Computed values

HSE gives ZnAg2SiS4 (space group Pc, no. 7) (-1.5% (010) biaxial strain) an average volume per atom of 20.9 A^3/atom.

HSE gives Al2Pt3La (space group P6/mmm, no. 191) an average volume per atom of 18.1 A^3/atom.

DFT-LDA predicts that ICl (space group Cm, no. 8) has an average volume per atom of 33.5 A^3/atom. When ICl (P21/c) is measured, the volume is 35.72 Å³/atom (diffraction).

GFN1-xTB (tight binding) gives Ga4InPAs4 (space group R3m, no. 160) an average volume per atom of 23.9 A^3/atom.